DFT results

Task: estimate the DFT-PBEsol result for C15 ZrZn₂ (-2% [001] uniaxial strain).
Answer: mass per unit volume 7.712 g cm⁻³, average nearest-neighbor distance ⟨d_NN⟩ 2.694 Å, smallest first-neighbour distance of zinc 2.555 Å, maximum first-shell bond length around zinc 2.589 Å and mean transverse strain ε_trans 0.597 %
Measurements on unstrained ZrZn2 (cubic, Fd-3m) find a density of 7.16 g/cm³.

Q: What does DFT-PBEsol give for orthorhombic GeSiO₄ (Cmmm)?
A: The mass per unit volume is 5.313 g cm⁻³, the average nearest-neighbor distance ⟨d_NN⟩ is 1.806 Å, the unit cell dimension a is 6.053 Å, the cell parameter along the b axis is 6.120 Å, the cell length c is 2.779 Å and the average distance from the Ge site to its 6 nearest neighbors is 1.878 Å.

Task: estimate the DFT-PBEsol result for TiB (Pnma).
Answer: mass per unit volume 4.686 g cm⁻³, average nearest-neighbor distance ⟨d_NN⟩ 2.069 Å, unit cell dimension a 6.057 Å, cell parameter along the b axis 3.034 Å, cell length c 4.527 Å and average distance from the B site to its 9 nearest neighbors 2.242 Å
In experiments on it, the density is 4.57 g/cm³ and a = 6.14, b = 3.06, c = 4.57 Å (polycrystal, Debye-Scherrer X-ray powder diffraction, on the paper's own axes).

Q: What does DFT (r2SCAN) give for ScAgSn (F-43m)?
A: The mass per unit volume is 6.611 g cm⁻³, the average nearest-neighbor distance ⟨d_NN⟩ is 2.808 Å, the unit cell dimension a is 6.486 Å and the average distance from the Ag site to its 8 nearest neighbors is 2.808 Å.

Q: What does DFT-PBEsol give for δ-WN (P-6m2)?
A: The mass per unit volume is 16.33 g cm⁻³, the average nearest-neighbor distance ⟨d_NN⟩ is 2.182 Å, the unit cell dimension a is 2.841 Å, the cell length c is 2.877 Å and the average distance from the W site to its 6 nearest neighbors is 2.182 Å.
In the lab, WN (P-6m2) shows a density of 15.94 g/cm³ (hexagonal) and a = 2.893, c = 2.826 Å (simple hexagonal, 298 K).

Q: What does DFT (r2SCAN) give for hexagonal tungsten disilicide (P6₄22)?
A: The mass per unit volume is 9.948 g cm⁻³, the average nearest-neighbor distance ⟨d_NN⟩ is 2.564 Å, the unit cell dimension a is 4.581 Å, the cell length c is 6.612 Å and the average distance from the W site to its 10 nearest neighbors is 2.618 Å.
Experiment gives it a density of 10.12 g/cm³ (CrSi2 type (C40), X-ray density) and a = 4.614, c = 6.414 Å (CrSi2 type, hexagonal, 300 K).

Task: estimate the DFT-PBEsol result for CdZn2S3 (P3m1).
Answer: mass per unit volume 4.473 g cm⁻³, average nearest-neighbor distance ⟨d_NN⟩ 2.348 Å, unit cell dimension a 3.885 Å, cell length c 9.636 Å and average distance from the Cd site to its 4 nearest neighbors 2.484 Å

Q: What does DFT-PBEsol give for tetragonal PtRh (I4₁/amd)?
A: The mass per unit volume is 17.35 g cm⁻³, the average nearest-neighbor distance ⟨d_NN⟩ is 2.720 Å, the unit cell dimension a is 3.846 Å, the cell length c is 7.709 Å and the average distance from the Rh site to its 12 nearest neighbors is 2.722 Å.

Q: What does DFT-PBEsol give for antifluorite sodium telluride?
A: The mass per unit volume is 3.020 g cm⁻³, the average nearest-neighbor distance ⟨d_NN⟩ is 3.141 Å, the unit cell dimension a is 7.254 Å and the average distance from the Na site to its 4 nearest neighbors is 3.141 Å.
Experimentally, it has a density of 2.9 g/cm³ and a = 7.314 Å (antifluorite).

Q: What does DFT-PBEsol give for trigonal Pt₂Ga₃ (P3̄m1)?
A: The mass per unit volume is 12.23 g cm⁻³, the average nearest-neighbor distance ⟨d_NN⟩ is 2.524 Å, the unit cell dimension a is 4.244 Å, the cell length c is 5.219 Å and the avg. 1NN shell distance (Ga site) is 2.771 Å.
Experimentally, it has a = 4.22, c = 5.17 Å (D5_13).

Task: estimate the DFT-PBEsol result for CsAu (Pm-3m) (+1.2% biaxial strain in the (110) plane).
Answer: mass per unit volume 7.542 g cm⁻³, average nearest-neighbor distance ⟨d_NN⟩ 3.590 Å, smallest first-neighbour distance of gold 3.590 Å, maximum first-shell bond length around gold 3.637 Å and (110) out-of-plane strain -0.752 %
As measured, unstrained CsAu (CsCl type, Pm-3m) has a density of 7.065 g/cm³.

Q: What does DFT-PBEsol give for chalcopyrite lithium indium telluride (I4̄2d)?
A: The mass per unit volume is 4.826 g cm⁻³, the average nearest-neighbor distance ⟨d_NN⟩ is 2.746 Å, the unit cell dimension a is 6.419 Å, the cell length c is 12.59 Å and the average distance from the Li site to its 4 nearest neighbors is 2.729 Å.
Experimentally, it has a density of 4.87 g/cm³ (tetragonal) and a = 6.398, c = 12.46 Å.

Q: What does DFT-PBEsol give for cubic Sn₄Sb₃As (Pm3̄m)?
A: The mass per unit volume is 7.018 g cm⁻³, the average nearest-neighbor distance ⟨d_NN⟩ is 3.002 Å, the unit cell dimension a is 6.005 Å, the average distance d_avg from As to the 6 nearest atoms is 3.002 Å and the average distance d_avg from Sb to the 6 nearest atoms is 3.002 Å.

Task: estimate the DFT-PBEsol result for K3NaMg4Sb4 (I4mm).
Answer: mass per unit volume 3.301 g cm⁻³, average nearest-neighbor distance ⟨d_NN⟩ 3.111 Å, unit cell dimension a 6.699 Å, cell length c 16.25 Å, average distance d_avg from Na to the 13 nearest atoms 3.761 Å and average distance d_avg from K to the 13 nearest atoms 3.785 Å

Q: What does DFT-PBEsol give for L10 PdAg?
A: The mass per unit volume is 11.47 g cm⁻³, the average nearest-neighbor distance ⟨d_NN⟩ is 2.784 Å, the unit cell dimension a is 2.784 Å, the cell length c is 4.001 Å and the average distance from the Ag site to its 12 nearest neighbors is 2.799 Å.

Task: estimate the DFT (r2SCAN) result for tetragonal Mg₂SnSSe₂ (I4mm).
Answer: mass per unit volume 4.440 g cm⁻³, average nearest-neighbor distance ⟨d_NN⟩ 2.643 Å, unit cell dimension a 4.012 Å, cell length c 16.61 Å and average distance from the Mg site to its 6 nearest neighbors 2.796 Å

Task: estimate the DFT-PBEsol result for hexagonal MgAl₇ (P6̄m2).
Answer: mass per unit volume 2.622 g cm⁻³, average nearest-neighbor distance ⟨d_NN⟩ 2.847 Å, unit cell dimension a 5.777 Å, cell length c 4.671 Å, average distance d_avg from Mg to the 12 nearest atoms 2.892 Å and average distance d_avg from Al to the 12 nearest atoms 2.878 Å

Q: What does DFT-PBEsol give for fcc iridium?
A: The mass per unit volume is 22.73 g cm⁻³, the average nearest-neighbor distance ⟨d_NN⟩ is 2.708 Å, the unit cell dimension a is 3.830 Å and the average distance from the Ir site to its 12 nearest neighbors is 2.708 Å.
Experimentally, Ir (Fm-3m) has a density of 22.42 g/cm³ (fcc, 293 K) and a = 3.839 Å (fcc, synthetic).

Q: What does DFT-PBEsol give for rhombohedral Al₄PSb₃ (R3m)?
A: The mass per unit volume is 3.880 g cm⁻³, the average nearest-neighbor distance ⟨d_NN⟩ is 2.552 Å, the unit cell dimension a is 4.237 Å, the cell length c is 41.64 Å and the average distance from the Sb site to its 4 nearest neighbors is 2.637 Å.

Q: What does DFT (r2SCAN) give for LiTlO2 (I41/amd)?
A: The mass per unit volume is 8.476 g cm⁻³, the average nearest-neighbor distance ⟨d_NN⟩ is 2.257 Å, the unit cell dimension a is 4.574 Å, the cell length c is 9.115 Å and the average distance from the Tl site to its 6 nearest neighbors is 2.274 Å.
In experiments on it, a = 4.547, c = 9.255 Å (β, tetragonal α-LiFeO2 type, X-ray diffraction).

Task: estimate the DFT-PBEsol result for cubic gallium arsenide ((001) plane strained biaxially by +3%).
Answer: mass per unit volume 5.128 g cm⁻³, average nearest-neighbor distance ⟨d_NN⟩ 2.479 Å, smallest first-neighbour distance of arsenic 2.479 Å and maximum first-shell bond length around arsenic 2.479 Å
In experiments on unstrained GaAs (zincblende, F-43m), the density is 5.32 g/cm³ (300 K).

Q: What does DFT-PBEsol give for rhombohedral TaV₂B₆ (R3̄m)?
A: The mass per unit volume is 7.824 g cm⁻³, the average nearest-neighbor distance ⟨d_NN⟩ is 1.931 Å, the unit cell dimension a is 5.231 Å, the cell length c is 9.340 Å, the average distance d_avg from Ta to the 12 nearest atoms is 2.343 Å and the average distance d_avg from V to the 12 nearest atoms is 2.335 Å.

Q: What does DFT-PBEsol give for CsCl-type CaTl (Pm-3m)?
A: The mass per unit volume is 7.318 g cm⁻³, the average nearest-neighbor distance ⟨d_NN⟩ is 3.303 Å, the unit cell dimension a is 3.814 Å and the average distance from the Tl site to its 8 nearest neighbors is 3.303 Å.
As measured, it has a = 3.855 Å (CsCl type).

Task: estimate the DFT-PBEsol result for tetragonal In₄P₃As (P4̄m2).
Answer: mass per unit volume 4.991 g cm⁻³, average nearest-neighbor distance ⟨d_NN⟩ 2.561 Å, unit cell dimension a 4.197 Å, cell length c 11.84 Å and average distance from the In site to its 4 nearest neighbors 2.568 Å

Q: What does DFT-PBEsol give for tetragonal IrAgCu₂ (P4/mmm)?
A: The mass per unit volume is 13.38 g cm⁻³, the average nearest-neighbor distance ⟨d_NN⟩ is 2.588 Å, the unit cell dimension a is 4.362 Å, the cell length c is 2.787 Å and the average distance from the Ir site to its 12 nearest neighbors is 2.704 Å.

Q: What does DFT-PBEsol give for 3C-silicon carbide (F4̄3m) (+1.2% [110] uniaxial strain)?
A: The mass per unit volume is 3.178 g cm⁻³, the average nearest-neighbor distance ⟨d_NN⟩ is 1.891 Å, the smallest first-neighbour distance of silicon is 1.891 Å, the maximum first-shell bond length around silicon is 1.899 Å and the mean transverse strain ε_trans is -0.194 %.
Experiment gives unstrained SiC (β, cubic, F-43m) a density of 3.21 g/cm³ (theoretical).

Task: estimate the DFT-PBEsol result for cubic Ir₃Si (Pm3̄m).
Answer: mass per unit volume 18.43 g cm⁻³, average nearest-neighbor distance ⟨d_NN⟩ 2.681 Å, unit cell dimension a 3.791 Å and average distance from the Ir site to its 12 nearest neighbors 2.681 Å
Experiment gives Ir3Si (SeTl type, I4/mcm) a density of 18.52 g/cm³.

Task: estimate the DFT-PBEsol result for tetragonal YPbS₂ (P4/mmm).
Answer: mass per unit volume 6.476 g cm⁻³, average nearest-neighbor distance ⟨d_NN⟩ 2.844 Å, average distance d_avg from Y to the 6 nearest atoms 2.848 Å and average distance d_avg from Pb to the 6 nearest atoms 2.848 Å

Task: estimate the DFT-PBEsol result for rock salt hafnium nitride (Fm3̄m) ((001) plane strained biaxially by +2%).
Answer: mass per unit volume 13.57 g cm⁻³, average nearest-neighbor distance ⟨d_NN⟩ 2.235 Å, smallest first-neighbour distance of nitrogen 2.235 Å, maximum first-shell bond length around nitrogen 2.296 Å and (001) out-of-plane strain -0.725 %
Experiment gives unstrained HfN (NaCl type, Fm-3m) a density of 13.8 g/cm³ (X-ray density).

Task: estimate the DFT-PBEsol result for Ba3SrF8 (Pm-3m).
Answer: mass per unit volume 4.905 g cm⁻³, average nearest-neighbor distance ⟨d_NN⟩ 2.568 Å, unit cell dimension a 6.042 Å, average distance d_avg from Sr to the 8 nearest atoms 2.544 Å and average distance d_avg from Ba to the 8 nearest atoms 2.641 Å

Task: estimate the DFT (r2SCAN) result for trigonal In₂Cu (P3̄m1).
Answer: mass per unit volume 7.899 g cm⁻³, average nearest-neighbor distance ⟨d_NN⟩ 2.712 Å, unit cell dimension a 3.337 Å, cell length c 6.391 Å and average distance from the In site to its 12 nearest neighbors 3.150 Å

Q: What does DFT-PBEsol give for rhombohedral NaLiCo₂O₄ (R3̄m) (SL with (m, n) = (2, 2))?
A: The mass per unit volume is 5.110 g cm⁻³, the average nearest-neighbor distance ⟨d_NN⟩ is 1.988 Å, the unit cell dimension a is 2.853 Å, the cell length c is 58.56 Å, the average distance d_avg from Li to the 6 nearest atoms is 2.098 Å and the average distance d_avg from Na to the 6 nearest atoms is 2.311 Å.